Computed values

[r2SCAN meta-GGA] V2Mo2O11 (P2_1/m, no. 11): E_f = -2.23 eV atom⁻¹
[r2SCAN meta-GGA] Al2TiO5(10-1) surface (C2/c, no. 15) (remark: may be polar): surface energy σ = 2.16 J/m2
[r2SCAN meta-GGA] Na7Mg8Au7HfSn3Sb2O28 (P1): theoretical density = 7.19 g/cm3, energy relative to competing phases = 30 meV atom⁻¹, crystal binding energy relative to isolated atoms = 4.55 eV atom⁻¹
[r2SCAN meta-GGA] BaCa3La6Sc4Mg6Ge10H6 (P4mm, no. 99): E_f = -0.75 eV atom⁻¹
[r2SCAN meta-GGA] CaTiTeO6(10-1) surface (P2_1/c, no. 14): surface energy σ = 0.91 J/m2
[r²SCAN+rVV10] ZnV2O6 (Pbcn, no. 60): calculated band gap E_g = 2.44 eV; vs measured: ZnV2O6 (C2/m): band gap = 2.09 eV (powder, diffuse reflectance)
[DFT (PBEsol)] Hf3P2S2 (Cmmm, no. 65): cell volume per atom = 19.0 Å³ per atom
[r2SCAN meta-GGA] Cu2Nb7TcO20F (Cm, no. 8): theoretical density = 5.90 g/cm3, energy relative to competing phases = 69 meV atom⁻¹, crystal binding energy relative to isolated atoms = 6.27 eV atom⁻¹
[r2SCAN meta-GGA] MgPdS (F-43m, no. 216): net spin moment = 0.00 Bohr magnetons per atom
[GW (G0W0@r²SCAN)] AlP (P4_2/mnm, no. 136): calculated band gap E_g = 2.89 eV; vs measured: AlP (zincblende, F-43m): band gap = 2.45 eV (298 K, indirect)
[r2SCAN meta-GGA] Ti10N13 (C2/m, no. 12): theoretical density = 4.54 g/cm3, energy relative to competing phases = 72 meV atom⁻¹, crystal binding energy relative to isolated atoms = 6.40 eV atom⁻¹, DOS(E_F) = 0.16 per eV per atom
[DD-r²SCANH with spin-orbit coupling] CdSe2O5 (C2/c): calculated band gap E_g = 5.78 eV